First-principles data

Ba5Ho8Mn4O21 (I4/m) / r2SCAN+U (remark: 4f moments left out) / maximum atomic magnetic moment μ_max 3.96 Bohr magnetons / magnetization 0.00 T / ferromagnetic stabilization energy relative to the lowest competing magnetic order -5 meV per magnetic atom
Tl₃PS₄ (Pnma, no. 62) / r2SCAN+rVV10 / shear modulus G 6 GPa / Young's modulus E 16 GPa
Al₂CdCsP₃ (Ama2, no. 40) / r2SCAN meta-GGA / compression modulus 61 GPa
ScCuS₂ (P3m1, no. 156) / DD-r2SCANH with spin-orbit coupling / theoretical energy band gap 1.77 eV; vs observed: band gap = 2.05 eV (powder, diffuse reflection spectroscopy)
PbNa₂Cs₂Si₁₁As₁₀P₂ (Pm, no. 6) / r2SCAN meta-GGA / shear modulus G 18 GPa / Young's modulus E 44 GPa
W₂P (P4/nmm, no. 129) / vdW-DF-cx / mass density 15.17 g/cm3 / formation energy with respect to competing phases 122 meV per atom / density of states at the Fermi energy 0.44 per eV per atom
ordered Cs₅.₅Na₀.₅MgGe₈ (P2₁, no. 4), (100) surface / r2SCAN meta-GGA (remark: perhaps lowered by a distortion) / surface energy γ 0.20 J/m²
AgYS₂ (R3̄m, no. 166), (0001) surface / r2SCAN meta-GGA (remark: may be polar) / surface energy γ 1.34 J/m²
MgV₂O₈H₄ (C2, no. 5) / r2SCAN+rVV10 / theoretical energy band gap 2.70 eV
Zr3Al (P63/mmc), (10-10) surface / r2SCAN meta-GGA / workfunction 3.34 eV
VNb₅O₁₅ (P1̄, no. 2) / r2SCAN meta-GGA / magnetic moment per atom 0.00 μ_B/atom
Li₃₂Te₁₅ (Im3̄m, no. 229), non-spin-polarized / r2SCAN+rVV10 / mass density 3.30 g/cm3 / atomization energy per atom 3.01 eV per atom
W7Te12S14 (P3) / r2SCAN meta-GGA / mass density 6.17 g/cm3 / formation energy with respect to competing phases 41 meV per atom / atomization energy per atom 4.30 eV per atom
ordered BaMg₀.₅Zn₀.₅Pt (P4̄m2, no. 115) / r2SCAN meta-GGA / magnetic moment per atom 0.00 μ_B/atom
Y3O4I (P4/mmm) / HSE06 hybrid DFT / theoretical Eg^dir 2.96 eV
Mn₄Co₃O₁₄ (P4₂/mnm, no. 136) / r2SCAN+U+rVV10 / ΔHf -1.41 eV per atom
Sc2ZrGa (Pnma) / r2SCAN meta-GGA / maximum atomic magnetic moment μ_max 0.51 Bohr magnetons / magnetization 0.00 T / modulus of the electron spin polarization P(EF) 0.00 % / ferromagnetic stabilization energy relative to the lowest competing magnetic order -4 meV per magnetic atom
CuNaO₂ (Cmcm, no. 63), (110) surface / r2SCAN+U+rVV10 / surface energy γ 0.41 J/m²
As₂O₅ (C2/c, no. 15) / r2SCAN meta-GGA / atomic volume 11.4 Å3/atom; vs observed: As2O5 (P212121): volume = 12.07 Å³/atom (diffraction)
Pb3ZnNb2O9 (Cm) / r2SCAN meta-GGA / magnetic moment per atom 0.00 μ_B/atom
Pt₉Sc₈Ca₂ (R3̄m, no. 166) / r2SCAN meta-GGA / ΔHf -1.23 eV per atom
CdCu₂SiS₄ (P2₁/m, no. 11) / r2SCAN+rVV10 / atomic volume 19.3 Å3/atom; vs observed: CdCu2SiS4 (Pmn21): volume = 19.24 Å³/atom (diffraction)
SnNi₂Se₃ (P2₁, no. 4) / r2SCAN meta-GGA / mass density 7.12 g/cm3 / formation energy with respect to competing phases 98 meV per atom / atomization energy per atom 3.64 eV per atom / density of states at the Fermi energy 0.21 per eV per atom
RuNiZr₂Si₂ (Pmc2₁, no. 26), (102) surface, non-spin-polarized / r2SCAN meta-GGA / surface energy γ 2.04 J/m²